First-principles data

According to vdW-DF-C09, hexagonal Ni3In has a density of states within about 0.4 eV of the Fermi level of 1.216 states/eV per atom, a spin polarisation near the Fermi level of -16.63 % and a largest spin moment on one atom of 0.151 μB.

At the optB86b-vdW+SOC level, UPt2Sn (space group P6_3/mmc) shows a density of states within about 0.4 eV of the Fermi level of 1.604 states/eV per atom, a largest spin moment on one atom of 0.725 μB and a largest orbital moment on one atom, in size of 0.675 μB.

At the HSE12s level, Sc5Co4Sn(110) (space group P4/mmm) (4.3 Å thin film) (remark: doubtful: it includes the strain energy of another functional's geometry) shows a surface energy of 1.60 J/m2.

According to r2SCAN meta-GGA, a thin film exposing the (11-20) face of AgCu2 (roughly 8 Å in thickness, a {211} face of the cubic parent, outermost silver substituted with platinum) has a calculated band gap of 0.00 eV.

As measured, undoped LuVO4 (I41/amd) has a band gap of 3.76 eV (optical absorption). At the HSE06 hybrid DFT level, Te substituting for V in zircon-type LuVO4 (space group I41/amd) (1 in 8) shows a calculated widest gap near the Fermi level of 2.740 eV, a calculated gap between filled and empty levels of 1.717 eV, a net spin moment of the cell of 1 μB and a largest spin moment on one atom of 0.163 μB.

At the r2SCAN meta-GGA level, a thin film exposing the (100) face of Nb3W4Mo4 (roughly 14 angstroms thick, using the ordered phase's crystallographic axes) shows a work function of 4.33 eV.

At the PET-OMAD-S (machine-learned potential) level, the (010) surface of RbBeCl3 (space group Cmc21) (6.9 Å film) shows a surface energy of 0.09 J/m2.

At the DFT (PBEsol) level, Ag4SbAs3Se4 (space group Pm) shows a density of states within about 0.4 eV of the Fermi level of 0.147 states/eV per atom and an energy of mixing from AgSbSe and AgAsSe in the Pnma structure of -0.911 meV/atom.